Calculated properties

We ran r2SCAN meta-GGA on PdPtS2 (Pmmm) (remark: may be too low, without LO-TO splitting) and found that its highest lattice vibrational frequency is 445 cm^-1. We ran r2SCAN meta-GGA on Ag2 F6 Ir1 (C2/m) (remark: has imaginary modes; may be too low, without LO-TO splitting) and found that its highest lattice vibrational frequency is 586 cm^-1. We ran r2SCAN+rVV10 on S2 Si1 Sr2 Te2 (P21/m) and found that its highest lattice vibrational frequency is 521 cm^-1, its frequency of the uppermost LO branch as q → 0 is 518 cm^-1, its ⟨ωph⟩ is 173 cm^-1, its Debye temperature from the mean phonon frequency is 331 K, its largest frequency gap in the phonon band structure is 79 cm^-1 and its zero-point vibrational energy is 32.1 meV/atom. When Co1 Ir1 Mn1 Si1 (F-43m) is calculated with r2SCAN meta-GGA, the highest lattice vibrational frequency is 367 cm^-1, the ⟨ωph⟩ is 221 cm^-1, the Debye temperature from the mean phonon frequency is 424 K, the largest frequency gap in the phonon band structure is 43 cm^-1, the zero-point vibrational energy is 41.1 meV/atom and the specific isochoric heat capacity cv at T = 298 K is 0.269 kJ/(kg K). When Cr4 Cu1 Ge1 S8 (F-43m) is calculated with r2SCAN meta-GGA, the highest lattice vibrational frequency is 380 cm^-1, the ⟨ωph⟩ is 240 cm^-1, the Debye temperature from the mean phonon frequency is 460 K, the largest frequency gap in the phonon band structure is 0 cm^-1, the zero-point vibrational energy is 44.6 meV/atom and the specific isochoric heat capacity cv at T = 298 K is 0.515 kJ/(kg K). We ran r2SCAN meta-GGA on Rh2Al5 (P63/mmc) and found that its highest lattice vibrational frequency is 454 cm^-1, its ⟨ωph⟩ is 240 cm^-1, its Debye temperature from the mean phonon frequency is 460 K, its largest frequency gap in the phonon band structure is 21 cm^-1, its zero-point vibrational energy is 44.6 meV/atom and its specific isochoric heat capacity cv at T = 298 K is 0.453 kJ/(kg K). We ran r2SCAN+U on Cr3 In2 O8 (C2/m) (remark: has imaginary modes; may be too low, without LO-TO splitting) and found that its highest lattice vibrational frequency is 704 cm^-1. When Cd1 P2 (I4122) is calculated with r2SCAN meta-GGA, the highest lattice vibrational frequency is 454 cm^-1, the ⟨ωph⟩ is 229 cm^-1, the Debye temperature from the mean phonon frequency is 440 K, the largest frequency gap in the phonon band structure is 52 cm^-1, the zero-point vibrational energy is 42.6 meV/atom and the specific isochoric heat capacity cv at T = 298 K is 0.378 kJ/(kg K). When Ga1 O4 Ta1 (Cmmm) is calculated with r2SCAN meta-GGA, the highest lattice vibrational frequency is 839 cm^-1, the ⟨ωph⟩ is 379 cm^-1, the Debye temperature from the mean phonon frequency is 727 K, the largest frequency gap in the phonon band structure is 0 cm^-1, the zero-point vibrational energy is 70.5 meV/atom and the specific isochoric heat capacity cv at T = 298 K is 0.354 kJ/(kg K). When Ag2 Al1 O4 Sc1 (P-3m1) is calculated with r2SCAN meta-GGA, the highest lattice vibrational frequency is 753 cm^-1, the frequency of the uppermost LO branch as q → 0 is 753 cm^-1, the ⟨ωph⟩ is 342 cm^-1, the Debye temperature from the mean phonon frequency is 657 K, the largest frequency gap in the phonon band structure is 0 cm^-1 and the zero-point vibrational energy is 63.7 meV/atom. When CrVF6 (R-3) is calculated with r2SCAN+U, the highest lattice vibrational frequency is 671 cm^-1, the frequency of the uppermost LO branch as q → 0 is 671 cm^-1, the ⟨ωph⟩ is 323 cm^-1, the Debye temperature from the mean phonon frequency is 620 K, the largest frequency gap in the phonon band structure is 46 cm^-1 and the zero-point vibrational energy is 60.1 meV/atom. Experiment gives As1 Pt1 Sr1 (P63/mmc) a Debye temperature of 241 K (calorimetric, low-temperature heat capacity). We ran r2SCAN meta-GGA on As1 Pt1 Sr1 (P63/mmc) and found that its highest lattice vibrational frequency is 221 cm^-1, its ⟨ωph⟩ is 113 cm^-1, its Debye temperature from the mean phonon frequency is 218 K, its largest frequency gap in the phonon band structure is 65 cm^-1, its zero-point vibrational energy is 21.1 meV/atom and its specific isochoric heat capacity cv at T = 298 K is 0.203 kJ/(kg K). We ran r2SCAN+U on O7 V3 Zn1 (P-1) and found that its highest lattice vibrational frequency is 747 cm^-1, its frequency of the uppermost LO branch as q → 0 is 742 cm^-1, its ⟨ωph⟩ is 382 cm^-1, its Debye temperature from the mean phonon frequency is 734 K, its largest frequency gap in the phonon band structure is 0 cm^-1 and its zero-point vibrational energy is 71.1 meV/atom. When Fe11 O12 (P-1) is calculated with r2SCAN+U, the highest lattice vibrational frequency is 578 cm^-1, the frequency of the uppermost LO branch as q → 0 is 570 cm^-1, the ⟨ωph⟩ is 300 cm^-1, the Debye temperature from the mean phonon frequency is 576 K, the largest frequency gap in the phonon band structure is 0 cm^-1 and the zero-point vibrational energy is 55.8 meV/atom. When Au2 Sr1 Te2 (P-3m1) is calculated with r2SCAN+rVV10 (remark: may be too low, without LO-TO splitting), the highest lattice vibrational frequency is 170 cm^-1. We ran r2SCAN meta-GGA on Cs2LiAsO4 (Cmc21) and found that its highest lattice vibrational frequency is 853 cm^-1, its frequency of the uppermost LO branch as q → 0 is 852 cm^-1, its ⟨ωph⟩ is 310 cm^-1, its Debye temperature from the mean phonon frequency is 595 K, its largest frequency gap in the phonon band structure is 269 cm^-1 and its zero-point vibrational energy is 57.7 meV/atom.